Simulation summary

orthorhombic ZrAu₄ (Pnma) by EAM (force field) → average volume per atom 19 Å^3/atom
tetragonal SrCaHf₂O₆ (P4/mmm), at 6 GPa by GGA-PBE → average volume per atom 14 Å^3/atom
Nb2S3Se (P3m1), +1% biaxial strain in the (0001) plane by GFN1-xTB (tight binding) → average volume per atom 17 Å^3/atom
tetragonal YBi₂O₄Cl (P4/mmm), +1.5% biaxial strain in the (110) plane by DFT-LDA → average volume per atom 16 Å^3/atom; vs measured: unstrained YBi2O4Cl (P4/mmm): volume 16.46 Å³/atom (diffraction)
3R graphite (carbon), +2% biaxial strain in the (0001) plane by r²SCAN+rVV10 → average volume per atom 9 Å^3/atom; vs measured: unstrained C (R-3m): volume 8.74 Å³/atom (diffraction)
pyrargyrite silver thioantimonite by GGA-PBEsol → average volume per atom 21 Å^3/atom; vs measured: volume 21.91 Å³/atom (diffraction)
cubic Pt₂ZnSn (F4̄3m), at 12 GPa by rev-vdW-DF2 → average volume per atom 16 Å^3/atom
rhombohedral SrAl₂SnO₆ (R32), at 12 GPa by GGA-PBEsol → average volume per atom 10 Å^3/atom
cubic SrLi (Pm3̄m) by SevenNet-l3i5 (machine-learned potential) → average volume per atom 38 Å^3/atom
tetragonal BaAl₂ZrO₆ (P4/mmm) by GGA-PBEsol → average volume per atom 10 Å^3/atom
tetragonal V₅B₂Si (I4/mcm), +2% uniaxial strain along [110] by GGA-PBEsol → average volume per atom 11 Å^3/atom; vs measured: unstrained V5B2Si (I4/mcm): volume 11.38 Å³/atom (diffraction)
cubic cesium silver indium chloride, +3% biaxial strain in the (001) plane by GGA-PBE → average volume per atom 31 Å^3/atom; vs measured: unstrained Cs2AgInCl6 (Fm-3m): volume 28.68 Å³/atom (213 K, diffraction)
orthorhombic W₃SnS₄Se₄ (Pmm2) by GFN1-xTB (tight binding) (remark: doubtful: it relaxed to a cell whose proportions differ from the given one's by over 8%) → average volume per atom 19 Å^3/atom
trigonal NbSi₃C₄ (P3m1) by GGA-PBE → average volume per atom 11 Å^3/atom
Na2ZnSnO4 (P-1) by GGA-PBEsol → average volume per atom 11 Å^3/atom
orthorhombic Ga₅NSb₄ (Imm2) by MACE-MPA-0 (machine-learned potential) → average volume per atom 26 Å^3/atom
trigonal PbSiGe₂ (P3m1), -0.8% uniaxial strain along [1-100] by GGA-PBEsol → average volume per atom 26 Å^3/atom
trigonal Cu₂InAlS₄ (P3̄m1) by MACE-MPA-0 (machine-learned potential) → average volume per atom 21 Å^3/atom
rhombohedral Y₂ScAlN₄ (R3m), R3m order with 20% unlike pairs by PET-OMat-S+D3(BJ) (machine-learned potential) → average volume per atom 12 Å^3/atom
MnO (R-3m) by GGA-PBE → average volume per atom 11 Å^3/atom; vs measured: MnO (Fm-3m): volume 10.98 Å³/atom (diffraction)
boron carbide (B₁₃C₂), +0.75% biaxial strain in the (10-10) plane by GGA-PBE → average volume per atom 8 Å^3/atom
trigonal ZrSi₃Ge₄ (P3m1) by SevenNet-0 (machine-learned potential) → average volume per atom 23 Å^3/atom
cubic Si₅Ge₃ (P4̄3m), +2.4% biaxial strain in the (111) plane by Tersoff (force field) → average volume per atom 22 Å^3/atom
rhombohedral In₃GaO₆ (R3) by GGA-PBEsol → average volume per atom 12 Å^3/atom